{"formula": "L11 PtAg", "sg": "R-3m", "xc": "PBE", "density of states within about 0.2 eV of the Fermi level [states/eV per atom]": 0.400, "mean Fermi velocity [10⁵ m/s]": 8.459}
{"formula": "antifluorite Li2O", "case": "(111)-plane biaxial strain: +2%", "xc": "LAK", "remark": "doubtful; without LO-TO splitting", "highest zone-center phonon frequency [cm-1]": 583, "expt.": "unstrained Li2O (antifluorite, Fm-3m): highest zone-centre phonon 520 cm⁻¹ (powder, Raman spectroscopy)"}
{"formula": "ordered AlAs0.2Sb0.8", "sg": "R3m", "case": "(0001)-plane biaxial strain: -1%", "xc": "PBEsol", "strain normal to the (0001) plane [%]": 0.576}
{"formula": "Cd3BiPAs2", "sg": "P-6m2", "xc": "revTPSS", "remark": "doubtful: it includes the strain energy of another functional's geometry", "formation energy [eV/atom]": 0.2}
{"formula": "ordered Ta0.5Nb0.5Co3", "sg": "P-6m2", "case": "uniaxial [1-100] strain of +3.6%", "xc": "PBEsol", "lattice constant a [Å]": 5.222, "lattice constant c [Å]": 4.062, "density [g/cm³]": 11.13, "mean distance to the nearest neighbour [Å]": 2.447, "shortest distance from Nb to its first shell of neighbours [Å]": 2.524, "longest distance from Nb to its first shell of neighbours [Å]": 2.620}
{"formula": "cobalt gold phosphide Co3AuP6", "sg": "R-3m", "xc": "PBE", "formation energy [eV/atom]": -0.2}
{"formula": "manganese sulfide MnS", "sg": "R-3m", "case": "-2.25% (0001) biaxial strain, out-of-plane dimension fixed", "xc": "PBE", "net magnetic moment [μB/atom]": 0.0}
{"formula": "rubidium copper telluride RbCuTe", "sg": "P4/nmm", "case": "+1% (001) biaxial strain, out-of-plane dimension fixed", "xc": "PET-OMAD-S (machine-learned potential)", "energy relative to the unstrained cell [meV/atom]": 1.173, "mean in-plane stress, positive in tension [GPa]": 0.619}
{"formula": "cobalt nickel silicide CoNi2Si6", "sg": "P-3m1", "case": "(0001)-plane biaxial strain: -4.5%", "xc": "PET-OMat-S (machine-learned potential)", "volume [Å³/atom]": 12}
{"formula": "MoMnB2", "sg": "I41md", "xc": "LAK", "density of states within about 0.2 eV of the Fermi level [states/eV per atom]": 0.323, "spin polarisation near the Fermi level [%]": 9.01, "largest spin moment on one atom [μB]": 2.955}
{"formula": "cubic CsPbBr3", "xc": "LDA", "volume [Å³/atom]": 39, "expt.": "volume 40.45 Å³/atom (diffraction)"}
{"formula": "Li3N", "sg": "P6/mmm", "xc": "HSE06", "theoretical smallest direct gap [eV]": 2.189}
{"formula": "SnZnTe2", "case": "sheet, +1.5% biaxial strain in its plane", "xc": "PBE", "mean electron effective mass [m_e]": 0.14}
{"formula": "AgSrLaTeO6", "sg": "F-43m", "xc": "PBE", "volume [Å³/atom]": 15}
{"formula": "intermetallic PdNi2", "sg": "P63/mmc", "case": "external pressure of 5 GPa", "xc": "MEAM (force field)", "volume [Å³/atom]": 12}
{"formula": "intermetallic Fe7Co6Ni", "sg": "P2/m", "case": "+1% (001) biaxial strain, out-of-plane dimension fixed", "xc": "PBE", "mean distance to the nearest neighbour [Å]": 2.470, "shortest distance from Co to its first shell of neighbours [Å]": 2.465, "longest distance from Co to its first shell of neighbours [Å]": 2.495}